1. GaUCl5 (C2/c): r²SCAN+U atomic volume 33.8 A^3/atom
2. K<sub>2</sub>C<sub>5</sub>O<sub>9</sub>N<sub>8</sub> (P-1): r²SCAN atomic volume 12.8 A^3/atom; vs lab value: volume 12.75 Å³/atom (293 K, diffraction)
3. Y<sub>5</sub>CuBi<sub>3</sub> intermetallic (P-62m): r²SCAN+rVV10 atomic volume 26.4 A^3/atom
4. barium aluminum titanium oxide (Ba<sub>3</sub>Al<sub>10</sub>TiO<sub>20</sub>) (C2/m): r²SCAN atomic volume 12.4 A^3/atom
5. Ba2Al2Ge2P (C2/m): r²SCAN atomic volume 26.9 A^3/atom
6. cesium silver fluoride (Cs<sub>5</sub>AgF<sub>6</sub>) (C2/m): r²SCAN atomic volume 25.4 A^3/atom
7. LaYNi<sub>4</sub>In<sub>2</sub> intermetallic (Pmm2): r²SCAN atomic volume 18.5 A^3/atom
8. copper beryllium chromium selenide (CuBeCr<sub>4</sub>Se<sub>8</sub>) (F-43m): r²SCAN atomic volume 19.6 A^3/atom
9. strontium lutetium sulfide (SrLu<sub>2</sub>S<sub>4</sub>) (Pnma): r²SCAN atomic volume 23.4 A^3/atom
10. scandium ruthenium boride (Sc<sub>3</sub>RuB<sub>7</sub>) (Cmcm): r²SCAN atomic volume 10.2 A^3/atom
11. CeTeSe (Immm): r²SCAN+rVV10 atomic volume 29.4 A^3/atom
12. manganese iron arsenide (Mn<sub>2</sub>FeAs<sub>2</sub>) (Ibam): r²SCAN atomic volume 17.1 A^3/atom
13. Ru<sub>2</sub>Ir<sub>3</sub> intermetallic (C2/c): r²SCAN atomic volume 13.9 A^3/atom
14. KPaOS<sub>2</sub> (P4/mmm): r²SCAN atomic volume 24.0 A^3/atom
15. yttrium platinum germanide (Y<sub>3</sub>Pt<sub>4</sub>Ge<sub>4</sub>) (Immm): r²SCAN atomic volume 18.6 A^3/atom
16. TaNiAs2 (P-3m1): r²SCAN atomic volume 15.8 A^3/atom
17. Fe3Co2Ir3 (Pmmm): r²SCAN atomic volume 13.1 A^3/atom
18. TiMnIr<sub>6</sub> intermetallic (P4/mmm): r²SCAN atomic volume 14.1 A^3/atom
19. YScAl intermetallic (I4mm): r²SCAN atomic volume 24.1 A^3/atom
20. Pt2CuAl (P4/mmm): r²SCAN atomic volume 13.8 A^3/atom
21. C8H28Cl8N4O2Sn (P-1): r²SCAN+rVV10 atomic volume 10.1 A^3/atom
22. LuPdGa intermetallic (Pnma): r²SCAN atomic volume 18.6 A^3/atom
23. Pd<sub>2</sub>Pt<sub>5</sub>Zn intermetallic (I4/mmm): r²SCAN atomic volume 14.9 A^3/atom
24. ordered Ba<sub>0.25</sub>Sr<sub>0.75</sub> (P2/m): r²SCAN atomic volume 59.2 A^3/atom
25. RbTlSiTeSe<sub>2</sub> (C2/m): r²SCAN+rVV10 atomic volume 33.0 A^3/atom
26. Sc<sub>4</sub>Ir<sub>2</sub>Au intermetallic (R-3m): r²SCAN atomic volume 19.2 A^3/atom
27. K3ZnNi2F9 (P-3m1): r²SCAN+U atomic volume 13.0 A^3/atom
28. C<sub>12</sub>H<sub>13</sub>N<sub>2</sub>O<sub>8</sub>V (P-1): r²SCAN+rVV10 atomic volume 9.5 A^3/atom
29. CrP<sub>4</sub>O<sub>11</sub> (P2<sub>1</sub>/c): r²SCAN+U atomic volume 13.2 A^3/atom
30. cesium yttrium iodide (CsYI<sub>4</sub>) (C2/c): r²SCAN+rVV10 atomic volume 57.0 A^3/atom
31. La<sub>3</sub>Fe<sub>2</sub>Sn<sub>7</sub> intermetallic (Cmmm): r²SCAN atomic volume 25.6 A^3/atom
32. Y<sub>5</sub>ScAl<sub>6</sub> intermetallic (Immm): r²SCAN atomic volume 22.6 A^3/atom